compound; symmetry; system; measured; method; remark; ionization potential [eV]
Y2SSe2(010) slab; Immm; 11.2 Å film; -; PBEsol; -; 5.46
tin(II) selenide(100) slab; I4/m; 11.4 Å film; SnSe (orthorhombic (GeS-type, Pnma)): ionisation energy 4.92 eV ((100) face, XPS secondary cut-off); mBEEF; -; 5.40
strontium nitride fluoride; -; (001) slab, about 13 Å thick, with Br for the outermost F; -; r2SCAN; -; 3.91
MoTlOI4; C2; two-dimensional (2D) nanosheet, 1 layer; -; PBEsol+SOC; not the ground state; 5.47
Hg2Zn3S4Se(010) slab; Cm; 5.9 Å film; -; HISS; -; 6.71
Mg2AgAlSe4(100) slab; I-42m; 8.9 Å film; -; HSE06; -; 6.49
CrSnO4; I-4m2; (100) surface, 7.6 Å film; -; HISS; doubtful: this k-mesh is coarse for a metal; 7.81
MgVN2; R-3m; (10-10) surface, 6.7 Å film; -; HISS; doubtful: this k-mesh is coarse for a metal; 4.99
barium aluminum sulfide; -; (100) slab, about 8 Å thick (on the ordered crystal's own axes), with Te for the outermost S; -; vdW-DF-cx; -; 5.84
BaAgF5; P-1; (010) surface, 13.5 Å film; -; r2SCAN; -; 8.29
ferropseudobrookite (ferrous dititanate); -; (001) facet, 5.0 Å film; -; PBEsol; -; 3.96
okayamalite (Ca2B2SiO7); -; (100) facet, 10.6 Å film; -; r2SCAN+D4; -; 6.26
KNa2VO4(100) slab; I-42m; 11.5 Å film; -; r2SCAN+rVV10; -; 6.56
CdSnS2; P63mc; (11-20) surface, 4.0 Å film; -; PBEsol; -; 5.32
aluminium telluride(010) slab; Cc; 12.7 Å film; -; r2SCAN; -; 5.30
ZrSn2Se6; R-3; sheet, 3 layers; -; HSE06+D3; -; 6.70
ZrS2; -; V substituting for Zr in a sheet, 6.25% V; -; PBEsol; -; 5.91
Ca2GeP2(100) slab; Cmc21; 3.8 Å film; -; mTASK; -; 2.28
Al4PAsSb2; P3m1; (11-20) surface, 10.3 Å film; -; HSE06; -; 5.36
Li4ZnN2; R-3m; (11-20) surface, 5.4 Å film; -; mBEEF; -; 4.09
Rb2SrSnTe4(001) slab; I-42m; 15.9 Å film; -; HSE06; -; 5.68
InAl2NP2(100) slab; I-4m2; 7.5 Å film; -; TASK; -; 4.88
Mg2ZnO3(100) slab; Cmc21; 9.8 Å film; -; r2SCAN; -; 5.61
NaAcTe2(11-20) slab; R-3m; 7.1 Å film; -; PBEsol; -; 4.05